First-principles data

Q: What does PET-MAD-S 1.6 (machine-learned potential) give for Ta5TiC6 (Cmmm) (+0.75% uniaxial strain along [100])?
A: The volume is 11.0 Å³ per atom.

As measured, SrLuCuS3 (Cmcm) has a volume of 21.15 Å³/atom (298 K, diffraction).
Q: What does BLYP give for SrLuCuS3 (Cmcm)?
A: The volume is 22.8 Å³ per atom.

As measured, BaBiO3 (C2/m) has a volume of 16.42 Å³/atom (diffraction).
Task: estimate the SevenNet-l3i5 (machine-learned potential) result for BaBiO3 (Pm-3m).
Answer: volume 17.3 Å³ per atom

Task: estimate the DFT (PBEsol) result for rhombohedral CrAgSSe (R3m, rhombohedral) (+0.5% uniaxial strain along [0001]).
Answer: volume 18.9 Å³ per atom

Q: What does PET-OMAD-S (machine-learned potential) give for orthorhombic Sc₄YN₅ (Immm, orthorhombic)?
A: The volume is 11.8 Å³ per atom.

Task: estimate the PET-OMat-S (machine-learned potential) result for collapsed tetragonal Fe₂CaAs₂ (-1.6% biaxial strain in the (110) plane).
Answer: volume 16.2 Å³ per atom

Q: What does DFT (PBE) give for rhombohedral SnMgO₃ (R32, rhombohedral)?
A: The volume is 11.6 Å³ per atom.

As measured, GeO2 (P42/mnm) has a volume of 9.26 Å³/atom (diffraction).
Task: estimate the MACE-MPA-0+D3(BJ) (machine-learned potential) result for monoclinic GeO₂ (C2/c, monoclinic).
Answer: volume 13.4 Å³ per atom

Q: What does MACE-MPA-0 (machine-learned potential) give for Ti4Co5Ni (P4/mmm)?
A: The volume is 12.7 Å³ per atom.

When Ge2N2O (Cmc21) is measured, the volume is 13.68 Å³/atom (diffraction).
Task: estimate the DFT (PBEsol) result for orthorhombic Ge₂N₂O (Cmc2₁, orthorhombic).
Answer: volume 13.9 Å³ per atom

Experiment gives NbC (Fm-3m) at ambient pressure a volume of 11.16 Å³/atom (diffraction).
Q: What does LAK give for rock-salt NbC (Fm-3m) (at 4.5 GPa)?
A: The volume is 11.3 Å³ per atom.

Task: estimate the MACE-MPA-0+D3(BJ) (machine-learned potential) result for trigonal PbSi₇C₈ (P3m1, trigonal) (at 16 GPa).
Answer: volume 10.5 Å³ per atom

Q: What does vdW-DF2 give for tetragonal Zn₄PbSe₅ (I4/mmm, tetragonal) (at 1.5 GPa)?
A: The volume is 23.7 Å³ per atom.

Task: estimate the r2SCAN meta-GGA result for rhombohedral Sn₄GeS₃Te₂ (R3m, rhombohedral) (+1% biaxial strain in the (0001) plane).
Answer: volume 27.2 Å³ per atom

Q: What does DFT (PBE) give for Cs2Ba3Sr3 (R3m) (-1% uniaxial strain along [0001])?
A: The volume is 66.5 Å³ per atom.

In the lab, La (Fm-3m) shows a volume of 37.03 Å³/atom (diffraction).
Task: estimate the PET-OMat-S (machine-learned potential) result for hcp La.
Answer: volume 37.6 Å³ per atom

Q: What does PET-MAD-S 1.6 (machine-learned potential) give for orthorhombic Al₂Pb (Immm, orthorhombic)?
A: The volume is 21.7 Å³ per atom.

Q: What does DFT (PBEsol) give for tetragonal Ti₂SnPb₃O₉ (P4/mmm, tetragonal)?
A: The volume is 12.9 Å³ per atom.

Task: estimate the DFT (PBEsol) result for orthorhombic Ir₂W₃Ti₃ (Pmm2, orthorhombic) (+2.4% biaxial strain in the (001) plane).
Answer: volume 15.7 Å³ per atom

Task: estimate the DFT (PBE) result for hexagonal PdFe₃Ta₂ (P6₃/mmc, hexagonal).
Answer: volume 13.9 Å³ per atom

Task: estimate the DFT (PBEsol) result for Ga2NP (Pm).
Answer: volume 15.4 Å³ per atom

Q: What does MACE-MPA-0 (machine-learned potential) give for rhombohedral GaInNSb (R3m, rhombohedral) (+1% biaxial strain in the (0001) plane)?
A: The volume is 22.5 Å³ per atom.

Task: estimate the DFT (PBEsol) result for Zr2GeSiO8 (I-4) (-2% biaxial strain in the (001) plane).
Answer: volume 9.9 Å³ per atom

Task: estimate the EAM (force field) result for Co5PdNi4 (P3m1).
Answer: volume 11.5 Å³ per atom

Measurements on unstrained FeSb2 (Pnnm) find a volume of 20.94 Å³/atom (diffraction).
Task: estimate the DFT (PBEsol) result for orthorhombic FeSb₂ (Pnnm, orthorhombic) (-0.75% biaxial strain in the (010) plane).
Answer: volume 19.1 Å³ per atom

Q: What does SevenNet-0 (machine-learned potential) give for LaMoP3 (Ama2) (at 1 GPa) (remark: doubtful: it relaxed to a cell whose proportions differ from the given one's by over 8%)?
A: The volume is 22.6 Å³ per atom.

Task: estimate the MEAM (force field) result for MnFeNi2 (Cmmm) (-1.2% biaxial strain in the (100) plane).
Answer: volume 11.4 Å³ per atom

Task: estimate the DFT (PBEsol) result for tetragonal WZrK₂O₆ (P4/mmm, tetragonal) (at 12 GPa).
Answer: volume 12.4 Å³ per atom

Measurements on SiC (P63mc) find a volume of 10.34 Å³/atom (diffraction).
Task: estimate the PBE+rVV10L result for 2H-SiC (P63mc).
Answer: volume 10.5 Å³ per atom

Task: estimate the EAM (force field) result for hexagonal AgCo (P6̄m2, hexagonal) (-3% biaxial strain in the (11-20) plane).
Answer: volume 13.9 Å³ per atom

Q: What does PBE+D4 give for trigonal Zn₃CdTe₄ (P3m1, trigonal)?
A: The volume is 29.8 Å³ per atom.

Q: What does PET-OMat-S (machine-learned potential) give for rhombohedral Si₂CGe (R3m, rhombohedral) (+3% biaxial strain in the (0001) plane)?
A: The volume is 16.8 Å³ per atom.